DFT results

When Nb3AlC2N2 (P3m1) is calculated with SG4, the ΔHf is -0.4 eV/atom. We ran revTPSS on Ti2VGe2Si4 (C222) and found that its density of states N(E) averaged over approximately EF ± 0.2 eV is 0.340 states/eV per atom. When TaNb2Ge6 (tantalum niobium germanide) (C222) is calculated with r2SCAN meta-GGA, the density of states N(E) averaged over approximately EF ± 0.2 eV is 0.366 states/eV per atom. We ran r2SCAN meta-GGA on HgYOSe (C2) (remark: doubtful) and found that its bulk modulus B is 40 GPa. When Hg2STe (P3m1) is calculated with DFT (PBEsol), the lowest optical phonon frequency at Γ (imaginary shown as negative) is 15.76 cm^-1. When Ti3W2V intermetallic (P4/mmm) is calculated with DFT (PBEsol) (remark: not the ground state; doubtful), the elastic stiffness coefficient c33 is 227.9 GPa, the elastic stiffness coefficient c44 is 36.45 GPa, the polycrystalline Poisson's ratio ν (Hill average) is 0.405, the longitudinal wave velocity of the polycrystalline aggregate is 4.758 km/s, the transverse sound velocity vt of the polycrystalline aggregate is 1.906 km/s and the Debye temperature from elastic constants is 259.2 K. We ran DFT-LDA on ZrAgIn intermetallic (F-43m) and found that its computed energy gap is 0.0 eV. We ran DFT (PBEsol) on CuAgSn intermetallic (P4/nmm) (with the lattice vectors of CuInSn) and found that its density of states N(E) averaged over approximately EF ± 0.2 eV is 0.431 states/eV per atom, its direction-averaged Drude plasma frequency is 7.474 eV, its intraband plasma energy for polarisation parallel to the basal plane is 7.845 eV, its Drude ħω_p (c-axis component) is 6.671 eV, its mean ρ0 × λ over crystal directions is 9.492 10⁻¹⁶ Ω m² and its resistivity–mean free path product in the basal plane is 8.561 10⁻¹⁶ Ω m². When WSn3S3Se5 (P3m1) is calculated with rVV10, the density of states N(E) averaged over approximately EF ± 0.4 eV is 0.303 states/eV per atom, the Hill shear modulus is 19.88 GPa, the VRH Young's modulus is 50.67 GPa, the elastic stiffness coefficient c11 is 108.8 GPa, the elastic stiffness coefficient c12 is 33.25 GPa and the elastic stiffness coefficient c13 is 16.72 GPa. When MoPt5 intermetallic (P2/m) is calculated with HSE06 hybrid DFT, the density of states N(E) averaged over approximately EF ± 0.4 eV is 0.771 states/eV per atom. When MgZrN2 (I41/amd) (-3% biaxial strain in the (001) plane, other dimensions held) is calculated with r2SCAN meta-GGA, the mean nearest-neighbor separation is 2.163 Å, the min. N–1NN distance is 2.163 Å and the maximum distance from N to its first-shell neighbors is 2.389 Å. When TiVWN3 (titanium vanadium tungsten nitride) (P-6) is calculated with DFT (PBEsol), the lowest optical phonon frequency at Γ (imaginary shown as negative) is 273.9 cm^-1. When HfCuPtPd intermetallic (Pmmm) is calculated with LDA (VWN), the density of states N(E) averaged over approximately EF ± 0.2 eV is 0.832 states/eV per atom and the Fermi velocity averaged over the Fermi surface is 2.962 10⁵ m/s. We ran r2SCAN meta-GGA on iridium disulphide (IrS2) (P4_2/mnm) and found that its volume is 18 Å^3/atom. Experimentally, IrS2 (Pnma) has a volume of 16.54 Å³/atom (diffraction). We ran SCAN on Fr2KYI6 (francium potassium yttrium iodide) (Fm-3m) and found that its computed minimum direct band gap is 3.739 eV. When LaIrP (lanthanum iridium phosphide) (P6_3/mmc) is calculated with r2SCAN meta-GGA, the volume is 21 Å^3/atom.